Simulation summary

1. larnite (Ca2SiO4): DD-r2SCANH computed bandgap energy 8.47 eV
2. YCo3Si (I-4m2): r2SCAN total magnetic moment per atom 0.80 μ_B/atom
3. Cu2Co3O4 (R-3m): r2SCAN+U maximum magnetic moment on an individual atom 2.34 μB, magnetization 0.00 T, spin polarization ratio at the Fermi energy (absolute value) 0.00 %, energy change from FM to the most stable non-FM ordering -113 meV per magnetic atom
4. Pd13Te3 (Fd-3m): r2SCAN crystal density 11.22 g/cm3, E_compound − E_competing phases 9 meV/atom, E_coh per atom 3.97 eV atom⁻¹, D(EF) 0.54 per eV per atom
5. MgVSiO4(001) (P4122): r2SCAN specific surface energy 1.57 J/m²
6. Pt2GaSe5F (C2/m): r2SCAN+rVV10 average volume per atom 21.2 Å3/atom
7. Pd7In5 (C2/m): r2SCAN total magnetic moment per atom 0.00 μ_B/atom
8. PdRu2O4 (Pnma): the learned potential PET-MAD, at its own relaxed structure and not DFT's equilibrium volume predicted by a machine-learned interatomic potential 10.72 Å3/atom, MLIP formation energy (MLIP-relaxed structures) -0.665 eV atom⁻¹, MLIP energy above competing phases (MLIP-relaxed structures) 348 meV/atom
9. TaV5C3(111) (C2/m): r2SCAN specific surface energy 2.84 J/m²
10. TaMoCrC (P63mc): r2SCAN crystal density 10.07 g/cm3, E_compound − E_competing phases 317 meV/atom, E_coh per atom 6.21 eV atom⁻¹, D(EF) 0.43 per eV per atom
11. LaFe4Si2 (R-3m): r2SCAN (remark: the magnetic order is undecided) maximum magnetic moment on an individual atom 2.77 μB, magnetization 0.30 T, spin polarization ratio at the Fermi energy (absolute value) 20 %, energy change from FM to the most stable non-FM ordering 0.0 meV per magnetic atom
12. Mg8VO9 (I4/mmm): r2SCAN E_form -2.88 eV atom⁻¹
13. WMoCr2C4 (R-3m): r2SCAN total magnetic moment per atom 0.00 μ_B/atom
14. V(AsO4)F (C2/m): r2SCAN+U+rVV10 total magnetic moment per atom 0.00 μ_B/atom
15. Cs5BiH2 (Cmmm): r2SCAN+rVV10 total magnetic moment per atom 0.00 μ_B/atom
16. Zr3Ti2Fe2Pd4Sn5 (P42/nmc): r2SCAN (remark: the magnetic order is undecided) maximum magnetic moment on an individual atom 2.56 μB, magnetization 0.12 T, spin polarization ratio at the Fermi energy (absolute value) 40 %, energy change from FM to the most stable non-FM ordering 0.0 meV per magnetic atom
17. LiAlH4 (P21/c): r2SCAN, harmonic r2SCAN frequency of the lowest optical mode at Γ (negative values denote imaginary frequencies) 197 cm⁻¹, frequency of the top phonon branch at Γ at the r2SCAN level, ignoring LO-TO splitting 1836 cm⁻¹, min. cell-doubling phonon freq. (r2SCAN, imaginary as negative) 114 cm⁻¹, frequency of the leading phonon instability in r²SCAN (negative, 0 if no mode is unstable) 0 cm⁻¹, max. phonon freq. (r2SCAN) 1836 cm⁻¹, ⟨ωph⟩ (r2SCAN) 828 cm⁻¹ [observed: LiAlH4 (alpha, monoclinic, P21/c): highest zone-centre phonon 1829 cm⁻¹ (powder, 300 K, Raman spectroscopy)]
18. TlGaSe2 (P41212): r2SCAN+rVV10 average volume per atom 27.7 Å3/atom [observed: TlGaSe2 (I4/mcm): volume 26.01 Å³/atom (diffraction)]
19. InAlNbSe5 (P63mc): r2SCAN+rVV10 crystal density 5.30 g/cm3, E_compound − E_competing phases 99 meV/atom, E_coh per atom 4.14 eV atom⁻¹, D(EF) 0.11 per eV per atom
20. Nb2N3 (Fddd): r2SCAN average volume per atom 12.1 Å3/atom
21. BiGeSe4 (P21/c): r2SCAN+rVV10 E_form -0.29 eV atom⁻¹
22. Cs4AuInSn3 (P1): HSEsol computed bandgap energy 0.73 eV
23. CaPt2O5 (P-1), spin polarization neglected: r2SCAN computed smallest direct band-gap energy Eg,dir 1.67 eV
24. CaCSbF (C2/m): r2SCAN crystal density 3.80 g/cm3, E_compound − E_competing phases 357 meV/atom, E_coh per atom 4.79 eV atom⁻¹
25. FeTaO4 (P2/c): r2SCAN+U+rVV10 computed smallest direct band-gap energy Eg,dir 2.67 eV
26. SrCu2S2(103) (I41/amd): r2SCAN specific surface energy 0.52 J/m²
27. Ni2Ga2O5 (P2): r2SCAN+U E_form -1.75 eV atom⁻¹
28. AgI(331) (Fm-3m): r2SCAN (remark: perhaps lowered by a distortion) specific surface energy 0.10 J/m²
29. L12 ZrIr3 (Pm-3m): the RPA on the bulk modulus (on r2SCAN's orbitals) bulk modulus K calculated within the RPA 291 GPa
30. Li3MnBiTe (R-3m): r2SCAN+rVV10 bulk modulus B 32 GPa
31. TiFe4Ga8 (I4/mmm): r2SCAN maximum magnetic moment on an individual atom 2.13 μB, magnetization 0.40 T, spin polarization ratio at the Fermi energy (absolute value) 21 %
32. Hf2TaC2N (P3m1): r2SCAN total magnetic moment per atom 0.00 μ_B/atom